## Co2MnFe (space group P4/mmm)
vdW-DF2 results
mean atomic volume: 12 A^3/atom

## CoNiZnSi (space group F-43m)
HSE12s results
remark: doubtful
mean atomic volume: 12 A^3/atom

## HfTe (space group Pnma)
HISS results
mean atomic volume: 24 A^3/atom

## In3BiTe4 (space group I4/mmm)
r2SCAN+SOC results
mean atomic volume: 32 A^3/atom

## Ca3Cu2Zn2P4 (space group P-3m1), -4.5% uniaxial strain along [0001]
PET-MAD-S 1.6 (machine-learned potential) results
mean atomic volume: 18 A^3/atom
experiment: unstrained Ca3Cu2Zn2P4 (P-3m1): volume = 18.71 Å³/atom (diffraction)

## elpasolite cesium silver bismuth chloride
rev-vdW-DF2 results
mean atomic volume: 32 A^3/atom
experiment: volume = 31.43 Å³/atom (293 K, diffraction)

## Cs3In2I5 (space group C2/m)
DFT-HSE06 results
mean atomic volume: 53 A^3/atom

## Ca4AuZn (space group P4/mmm)
SG4 results
mean atomic volume: 29 A^3/atom

## MoRh2Cu (space group I4/mmm)
r2SCAN-L results
mean atomic volume: 14 A^3/atom

## PdS2Cl2 (space group C2/m)
rev-vdW-DF2 results
mean atomic volume: 21 A^3/atom

## AgBiF4 (space group I41/amd)
r2SCAN+D4 results
mean atomic volume: 15 A^3/atom

## tin monoxide (space group P213)
CHGNet 0.3.0 (machine-learned potential) results
mean atomic volume: 19 A^3/atom
experiment: SnO (P4/nmm): volume = 17.48 Å³/atom (diffraction)

## PdNiAuIn (space group P-1)
DFT-r2SCAN results
mean atomic volume: 16 A^3/atom

## SrPtGaSn2 (space group Fmm2)
HSE12s results
mean atomic volume: 24 A^3/atom

## Cd5Se4Te (space group C2/m)
DFT-PBEsol results
mean atomic volume: 23 A^3/atom

## SrPb5Te6 (space group C2/m), at 4.5 GPa
PET-OMat-S (machine-learned potential) results
mean atomic volume: 33 A^3/atom

## ScInS2 (space group P63/mmc), -3% biaxial strain in the (0001) plane
r2SCANh results
mean atomic volume: 22 A^3/atom

## YAu2Zn3 (space group P6/mmm)
DFT-PBEsol results
mean atomic volume: 18 A^3/atom

## ScInAlN3 (space group P3m1), -2.25% uniaxial strain along [1-100]
DFT-r2SCAN results
mean atomic volume: 11 A^3/atom

## Hf3TiRh2 (space group P4mm)
DFT-PBEsol results
mean atomic volume: 17 A^3/atom

## Hf4GaSi (space group I422)
WC results
mean atomic volume: 19 A^3/atom

## CaFe2Al3 (space group P4/mmm)
DFT-r2SCAN results
mean atomic volume: 16 A^3/atom

## SnAs3 (space group Pmm2)
DFT-HSE06 results
mean atomic volume: 22 A^3/atom

## LiYTe2 (space group P-3m1)
PET-OMat-S (machine-learned potential) results
mean atomic volume: 29 A^3/atom

## Pb2Ge2STe3 (space group R3m), +1.2% biaxial strain in the (0001) plane
DFT-PBEsol results
mean atomic volume: 28 A^3/atom

## InGa2Al3Sb6 (space group P3m1), at 1 GPa
DFT (LDA) results
mean atomic volume: 29 A^3/atom

## Nb2Mo2CN3 (space group P3m1)
DFT-PBEsol results
mean atomic volume: 10 A^3/atom

## Zn2GaAl3O8 (space group R-3m), -1.2% biaxial strain in the (0001) plane
r2SCAN+D4 results
mean atomic volume: 9 A^3/atom

## W2Co3Al (space group Cmmm)
DFT-PBEsol results
mean atomic volume: 12 A^3/atom

## Ba6Cu2AuBi3 (space group Immm)
HISS results
mean atomic volume: 37 A^3/atom

## TiTe2S (space group P21/m)
BEEF-vdW results
mean atomic volume: 26 A^3/atom

## AlIr2Sn2 (space group P-3m1)
MACE-MPA-0 (machine-learned potential) results
mean atomic volume: 18 A^3/atom